First-principles data

rhombohedral La₂AsTe (space group R3̄m), neutral interstitial H, 28-atom cell, chemical potentials of the pure elements | rMS-RPBEl (remark: doubtful: it includes the strain energy of another functional's geometry) | defect formation energy: 0.03 eV
tetragonal Sn₃NiSr (space group I4mm) | PBEsol | energy of formation: -0.50 eV/atom
BaAu3Si (space group R3m), (11-20) surface, 13.5 Å film | LDA (remark: doubtful: it includes the strain energy of another functional's geometry) | surface energy: 1.22 J/m2
PdCu2Sn2 (space group P-6m2), (11-20) surface, 8.8 Å film | optB88-vdW (remark: doubtful: it includes the strain energy of another functional's geometry) | surface energy: 0.83 J/m2
Ba9SrCa2 (space group P4/mmm), neutral Ca-on-Ba antisite (site 1 of 4), 24-atom cell, from the pure elements | PBEsol | defect formation energy: 0.11 eV
Ba2ZnO3 (space group C2/c) | LDA (remark: doubtful: it includes the strain energy of another functional's geometry) | energy of formation: -2.58 eV/atom
Al2CO (space group I-42d), (110) surface, 6.2 Å film | PBEsol | electron affinity: 4.04 eV
orthorhombic Pd₂Ag₆Ru (space group Immm) | PBEsol | energy of formation: 0.21 eV/atom
TiRu2Si (space group Fm-3m) | r2SCAN+SOC | energy of formation: -0.97 eV/atom
tetragonal Zn₂Co₅Mn (space group I4/mmm), (100)-oriented surface, t_film = 4.0 Å | PBEsol | net moment: 1.40 μB/atom
Ba2HfS2Se2 (space group I4/mmm) | PBEsol (remark: doubtful) | mean electron mass: 0.24 m_e
hexagonal SnSiO₄ (space group P6₃mc) | rigid-ion Morse (force field) | elastic Debye temperature: 359.5 K
tetragonal Ga₂ZnAuSr (space group I4̄m2), neutral Ga-site vacancy, supercell of 25 atoms | PBEsol | density of states within about 0.4 eV of the Fermi level: 0.457 states/eV per atom
Sr3TaAl2O9 (space group P-3m1), Zn substituting for Al, 1 in 6 | r²SCAN | lattice constant a: 5.481 Å | lattice constant c: 6.767 Å | mean distance from the doped site to its 6 nearest neighbours: 2.020 Å | change in volume per atom: 1.653 %
orthorhombic Au₅Hf (space group Cmmm), (010)-oriented surface, t_film = 18.1 Å | PBEsol | density of states within about 0.2 eV of the Fermi level: 0.484 states/eV per atom
cubic Co₁₂NbTa₃ (space group Im3̄m) | MS1 | density of states within about 0.4 eV of the Fermi level: 0.619 states/eV per atom
monoclinic Sn₃Ge₄Si₅ (space group Cm), Sb on the Sn site (next to 2 Ge, 1 Si and 1 Sn), on 1 of 6 sublattice sites | rMS-RPBEl (remark: doubtful: it includes the strain energy of another functional's geometry) | substitution energy: 0.57 eV
hexagonal InPdPtLa (space group P6₃mc), (101̄0)-oriented surface, t_film = 8.0 Å | r2SCAN+SOC | density of states within about 0.2 eV of the Fermi level: 0.558 states/eV per atom
triclinic Ga₂₂Li₂Ge₃ (space group P1), dopant pair: middle | HSE06 (remark: doubtful) | density of states within about 0.4 eV of the Fermi level: 0.276 states/eV per atom
orthorhombic sodium triniobate (NaNb₃O₈) (space group Ibam), Ti on the Nb site (8-fold site), on 1 of 6 sublattice sites | r²SCAN | substitution energy: 2.08 eV
Zn2SiO4 (space group I-42m), (100) surface, 4.7 Å film | LDA | electron affinity: 5.25 eV
orthorhombic Cr₄N (space group Fdd2), (010)-oriented surface, t_film = 9.2 Å | PBEsol | density of states within about 0.2 eV of the Fermi level: 1.009 states/eV per atom
Ag₄Mg₂Sr, film with its surfaces parallel to the (100) planes, thickness ≈ 11 Å, indices referred to the ordered cell, Pd substituted for the outermost Ag | r²SCAN (remark: doubtful) | density of states within about 0.2 eV of the Fermi level: 0.356 states/eV per atom
trigonal Cu₂Ni₃Co (space group P3̄m1) | r²SCAN | energy of formation: 0.04 eV/atom
monoclinic GeTaO₃ (space group C2) | MACE-MPA-0 (machine-learned potential) | energy of formation: -2.19 eV/atom
tetragonal TiPrGe (space group P4/nmm) | PBEsol | volume: 20.9 Å³/atom; vs expt.: volume 22.24 Å³/atom (diffraction)
Cu2CdGeS2Te2 (space group C2), Bi substituting for Cd, 1 in 4 | optB86b-vdW | theoretical gap between filled and empty levels: 0.000 eV
molybdenite (molybdenum(IV) sulfide) (space group P6₃/mmc), Pd on the Mo site, on 1 of 18 sublattice sites | vdW-DF2 (remark: doubtful: it includes the strain energy of another functional's geometry) | substitution energy: 4.36 eV
Ni2In3 (space group P-3m1), Cu substituting for Ni, 1 in 12 | SG4 | density of states within about 0.4 eV of the Fermi level: 0.334 states/eV per atom
tetragonal In₂PSb (space group I4̄2d) | r²SCAN | bulk modulus: 54 GPa
orthorhombic Zn₂Au₂Sr (space group Cmme) | r²SCAN | density of states within about 0.4 eV of the Fermi level: 0.403 states/eV per atom
tetragonal AlGa₂LaMg (space group I4̄m2), (100)-oriented surface, t_film = 10.8 Å | v2-sregTM (remark: doubtful) | density of states within about 0.2 eV of the Fermi level: 0.388 states/eV per atom